Simulation summary

* K6TiVO7 [Pc]: PBE+U length of lattice vector a 6.650 Å, cell parameter along the b axis 9.291 Å, c-axis length 11.50 Å, cell angle beta (conventional cell) 123.5 degrees
* Ag1 Ir1 W2 [Pmm2]: MACE-MPA-0 (machine-learned potential) (remark: without LO-TO splitting) highest-frequency Γ mode without LO–TO splitting 181 cm-1
* Au4CuAgSn6 [P3m1], +1.5% uniaxial strain along [0001]: r2SCAN density of states within about 0.4 eV of the Fermi energy 0.326 states/eV per atom
* Ba1 Bi1 Li1 [P-62m]: SevenNet-0 (machine-learned potential) formation energy from the elements -0.81 eV/atom
* Zn6MoWN8 [Pm]: r2SCAN calculated lowest direct bandgap 2.860 eV
* Al2 Bi1 La1 O6 [P4/mmm]: SevenNet-0 (machine-learned potential) formation energy from the elements -2.69 eV/atom
* ordered KCl0.5Br0.5 [R-3m]: PBE cell volume per atom 35.1 Å3/atom
* HfZr3O8 [Pmm2]: r2SCAN cell volume per atom 11.2 Å3/atom
* AuC12, sheet: PBEsol mean nearest-neighbour distance 1.566 Å, vertical distance between the top and bottom atoms 6.106 Å, length of lattice vector a 4.252 Å, mean bond length between the Au site and its 30 nearest neighbours 3.863 Å
* Fe3NiO4 [Pmmm]: PBEsol first-shell O bond distance (max.) 2.135 Å
* SnHf3O8 [P3m1], -1% biaxial strain in the (10-10) plane: PBEsol conduction-band effective mass 1.17 mₑ
* ordered W0.5Mo0.5S2, atomically thin sheet, uniaxial strain of +2% in the sheet plane, transverse to the shortest primitive vector: r2SCAN length of lattice vector a 3.169 Å, cell parameter along the b axis 5.627 Å, mean nearest-neighbour distance 2.408 Å, vertical distance between the top and bottom atoms 3.097 Å, shortest S–X distance (X in the first shell) 2.407 Å, first-shell S bond distance (max.) 2.434 Å
* S1 Se1 W1 [P-6m2], P-6m2 ordering, 5% unlike pairs: MACE-MPA-0+D3(BJ) (machine-learned potential) cell volume per atom 19.1 Å3/atom
* ordered Mg0.5Zn0.5O [Pm], biaxially strained by -1% in the (010) plane: PBE first-shell Zn bond distance (max.) 2.022 Å, strain component in the direction normal to (010) 1.024 %
* Mn1 Ni1 P1 [P-62m]: revTPSS density of states within about 0.2 eV of the Fermi energy 0.537 states/eV per atom, spin polarisation near the Fermi level -62.64 %, maximum local spin moment 2.269 μ_B
* N3 Ru1 Ti1 W1 [Pm]: r2SCAN+rVV10 density of states within about 0.4 eV of the Fermi energy 0.393 states/eV per atom
* high tridymite (silica): HSE06 calculated lowest direct bandgap 7.153 eV [observed: SiO2 (P42/mnm): optical gap = 8.75 eV (single crystal, 290 K, optical absorption threshold)]
* cubic cadmium sulphide [F-43m]: PBE calculated band-gap energy 1.04 eV [observed: band gap = 2.4 eV (zincblende, 300 K, direct)]
* ruthenium [Fm-3m]: r2SCAN density of states within about 0.2 eV of the Fermi energy 1.038 states/eV per atom, ⟨v_F⟩ 7.080 10⁵ m/s, G_VRH 200.4 GPa, Hill-averaged Young's modulus 501.1 GPa, C11 509.8 GPa, C12 247.1 GPa [observed: Ru (P63/mmc): shear modulus = 190.9 GPa (single crystal, 295 K); Ru (hcp, P63/mmc): Young's modulus = 414 GPa (293 K, static)]
* Cu4TiS4 [I-42m], -3% biaxial strain in the (001) plane: PBEsol energy relative to the unstrained structure 13.35 meV atom⁻¹, half-trace of the in-plane stress tensor (compression negative) -4.255 GPa
* carbon dioxide [I-42d]: PBEsol cell volume per atom 7.6 Å3/atom [observed: CO2 (Pa-3): volume = 14.82 Å³/atom (150 K, diffraction)]
* L12 CuPt3: WC density of states within about 0.2 eV of the Fermi energy 0.854 states/eV per atom
* ordered YIn0.5Ga2.5 [I4/mmm], at the lattice parameters of Y2Al5In: PBE mean nearest-neighbour distance 3.055 Å, mean bond length between the Ga site and its 12 nearest neighbours 3.061 Å
* Cu1 Ga2 [Fm-3m]: r2SCAN cell volume per atom 15.9 Å3/atom [observed: Cu1 Ga2 (P4/mmm): volume = 15.59 Å³/atom (diffraction)]
* LiZnF3 [Pnma]: SevenNet-0 (machine-learned potential) formation energy from the elements -2.52 eV/atom
* copper silver selenide [P4/nmm], ε_[110] = +0.5%, uniaxial: vdW-DF-C09 (remark: doubtful) density of states within about 0.2 eV of the Fermi energy 0.084 states/eV per atom
* N2 Sc1 Y1 [P4/mmm], ε_[110] = +1.6%, uniaxial: rSCAN (remark: without LO-TO splitting) highest-frequency Γ mode without LO–TO splitting 535 cm-1
* ordered TiS1.25Se0.75 [P3m1], P3m1 ordering, 10% unlike pairs: PBE+D3(BJ) mass density 4.207 g/cm3, mean nearest-neighbour distance 2.470 Å, length of lattice vector a 3.361 Å, c-axis length 23.75 Å
* niobium phosphide [P-6m2], at the lattice parameters of WP: PET-OMAD-S (machine-learned potential) C44 239.3 GPa, ν_VRH 0.299, polycrystalline longitudinal elastic wave velocity v_l 7.661 km/s, S-wave velocity of the polycrystalline material 4.104 km/s, elastic Debye temperature θ_D 563.0 K
* hafnium germanate [Cmmm]: r2SCAN+D3(BJ) m_h* (harmonic average over directions) 1.713 mₑ, G_VRH 124.3 GPa, Hill-averaged Young's modulus 318.3 GPa, ν_VRH 0.281, polycrystalline longitudinal elastic wave velocity v_l 7.133 km/s
* K2 O6 Sb1 Ta1 [P4/mmm]: PBEsol elastic Debye temperature θ_D 632.0 K
* Al2 Ba1 Hf1 O6 [P4/mmm]: WC (remark: doubtful: it includes the strain energy of another functional's geometry) formation energy from the elements -2.93 eV/atom